crystal; space group; method; remark; static dielectric constant; experiment
NaBrO3; P2_13; HSEsol; -; 5.8; static permittivity 5.7 (298 K, constant stress, at 1 kHz)
Na2WO4; Fd-3m; revPBE+D3; -; 5.8; static permittivity 5.6 (powder, microwave dielectric measurement at 13.1 GHz)
rhombohedral PrAlO3; -; r²SCANh; -; 22.8; static permittivity 25
tetragonal KN3; -; revPBE; -; 8.0; static permittivity 6.9
rocksalt AgCl; -; HSE06+D3; -; 10.5; static permittivity 12.3 (cerargyrite)
NaCl-type YbS; -; HSE06; -; 13.0; static permittivity 9.5
spinel CdCr2O4; Fd-3m; revPBE; -; 12.3; -
Sr2YNbO6; P2_1/c; BLYP; -; 38.8; static permittivity 32 (ceramic, microwave frequency)
BaSi2O5; Pnma; PBE0; -; 8.1; static permittivity 6.7 (polycrystal, 92% dense, Hakki-Coleman resonator)
triclinic Ag2Mo2O7; -; GGA-PBE; it relaxed far from the starting structure; 15.3; static permittivity 13.3 (ceramic, microwave, sintered at 460 C)
zincospiroffite (Zn2Te3O8); -; r²SCANh; -; 16.3; static permittivity 16.2 (ceramic, at 4.9 GHz)
Bi4Si3O12; I-43d; revPBE; -; 16.1; static permittivity 13.7 (single crystal, dielectric measurement versus frequency)
B1 LiBr; -; HSEsol; -; 13.2; static permittivity 13.2 (single crystal, 293 K, at 1 kHz)
spinel CdIn2S4; -; r²SCANh; -; 12.2; static permittivity 17
BaLa2ZnO5; I4/mcm; HSE06; -; 33.7; static permittivity 20.3 (polycrystal, microwave dielectric measurement)
BaTm2ZnO5; Pnma; r²SCAN+D4; -; 17.8; static permittivity 16.1 (at 9.9 GHz)
thortveitite-type Mn2P2O7; C2/m; LDA; -; 11.0; static permittivity 7.34 (ceramic, microwave frequency)
hexagonal ZnS; -; PBE+D3; -; 8.7; ZnS (β, F-43m): static permittivity 8.3
chalcopyrite CuGaS2; -; HSE06+D3; -; 8.5; static permittivity 7.6
phenacite-type Li2MoO4; -; LDA; -; 5.5; static permittivity 5.5 (ceramic, microwave frequency, sintered at 540 C)
distorted inverse spinel LiCuVO4; -; GGA-PBE; -; 17.9; static permittivity 7.4 (single crystal, along a, 2 K, linear background of quasi-static polarisation loops)
KClO4; Pnma; r²SCAN; -; 5.8; static permittivity 5.9 (orthorhombic)
2H-MoSe2; P6_3/mmc; HSE06; -; 10.9; static permittivity 20 (in the basal plane)
t-ZrO2; -; HSEsol; -; 38.4; static permittivity 26 (tetragonal, ceramic, 298 K, at 100 kHz)